First-principles data

compound; symmetry; case; theory; remark; result; experiment
A15 Mo3Ge(100) surface; -; -; the study of adsorption in HSE06 (starting from r2SCAN's structures); -; "adsorption energy of H by HSE06 -0.97 eV; adsorption energy of N by HSE06 -1.18 eV; adsorption energy of H less that of N by HSE06 0.21 eV"; -
Bi2MgO6; P42/mnm; -; r2SCANh; -; net magnetic moment 0.00 μB per atom; -
Ga(OH)2F; P21/c; -; r2SCAN, averaged at 300 K, over all directions; -; mean hole mass 11.42 mₑ; -
Ca4TeS3; C2/m; (31-1) surface; r2SCAN+rVV10; -; ionization potential 4.95 eV; -
HgZnTi5N4; P3m1; -; r2SCAN; -; "shear modulus 110 GPa; Young's modulus 277 GPa"; -
SrYZr8C3N7(113) surface; P2/m; -; r2SCAN; -; adsorption energy of whole NH3 in r2SCAN -0.82 eV; -
As4S5; P21/m; (101) surface; r2SCAN+rVV10; -; surface energy 0.21 J/m²; -
HgZnGa3As3Se2; Pca21; -; r2SCAN+rVV10; -; "density 6.04 g/cm³; energy above competing phases 26 meV/atom; cohesive energy 3.08 eV/atom"; -
Hf3TaC4; Pm-3m; -; r2SCAN; -; "density 13.13 g/cm³; energy above competing phases 15 meV/atom; cohesive energy 8.19 eV/atom; states at Fermi level 0.18 per eV per atom"; -
Sr2MgCdAs2Se; P2/m; Va(Se)× center; r2SCAN; -; change of the net moment by a vacancy 0.00 μB; -
Li2Rh3Sn(0001) surface; P-3m1; -; r2SCAN+rVV10; -; surface energy 1.87 J/m²; -
Ca3Mn2(CN2)5; C2/m; -; r2SCAN+rVV10; or more; electron mass in the heaviest direction 50 mₑ; -
Hf2ZrO6; P42/mnm; -; HSE06; -; formation energy -3.59 eV per atom; -
CaGeO3 garnet; -; -; r2SCAN, without spin-orbit coupling, over all directions; -; mean electron effective mass 0.43 electron masses; -
Nd2O2(CO3); Cmcm; -; r2SCAN; -; volume 13.6 Å³ per atom; -
CaMgCu2P2; P-3m1; -; r2SCAN+rVV10; -; "shear modulus 49 GPa; Young's modulus 125 GPa"; -
TaNi5PdTe2; C2/m; -; r2SCAN; -; volume 15.7 Å³ per atom; -
Sb2Te3; Pmma; -; r2SCAN+rVV10; -; "density 6.21 g/cm³; energy above competing phases 30 meV/atom; cohesive energy 2.72 eV/atom; states at Fermi level 0.18 per eV per atom"; Sb2Te3 (R-3m): density 6.488 g/cm³, cohesive energy 2.53 eV per atom (heats of formation)
ScPaHf23Si7O64; P1; -; r2SCAN; -; formation energy -3.61 eV per atom; -
Ba3MgO4; R-3c; -; r2SCAN; -; "electronic permittivity 3.85; lowest optical vibration at Γ 54 cm⁻¹; highest vibration at Γ, with the longitudinal shift 687 cm⁻¹"; -
RbLiO; I41/acd; -; HSE06; -; volume 16.6 Å³ per atom; RbLiO (Pnma): volume 17.11 Å³/atom (diffraction)
CsHfReN4; P-3; -; r2SCAN+rVV10; -; "shear modulus 19 GPa; Young's modulus 50 GPa"; -
K4CuCl5; P21/m; -; derived from HSE06, and from the study of self-trapping (r2SCAN, with the carrier's self-interaction removed), with any spin-orbit correction; -; computed band gap, with any spin-orbit shift, less the depth of the self-trapped hole's level 2.73 eV; -
Cd2ZnTeSe2(11-20) surface; P3m1; -; r2SCAN+rVV10; -; surface energy 0.46 J/m²; -
TiCrIn5; Cmmm; -; revTPSS; -; "largest atomic moment 3.20 μB; magnetisation 0.00 T; size of the spin polarisation at Fermi level 0.00 %; lead of parallel spins over the best other order -67 meV per magnetic atom"; -
B2AsP; P-4m2; -; r2SCAN; -; electronic permittivity by r2SCAN 9.04; -
Re4CN; P-6m2; -; PBEsol; -; "density 18.81 g/cm³; energy above competing phases 8 meV/atom; states at Fermi level 0.28 per eV per atom"; -
L21 Co2ZrAl(331) surface; -; -; r2SCAN; -; surface energy 2.44 J/m²; -
SrY2Te4; R-3m; -; r2SCAN+rVV10; -; "shear modulus 16 GPa; Young's modulus 40 GPa"; -
Ag2Hg4Ni3F30; P-3; -; r2SCAN+rVV10; -; "shear modulus 12 GPa; Young's modulus 33 GPa"; -
HgZn3Se3S(22-3) surface; Cm; -; r2SCAN+rVV10; -; surface energy 0.50 J/m²; -
Mg23GeN16(101) surface; P1; -; r2SCAN; -; surface energy 1.32 J/m²; -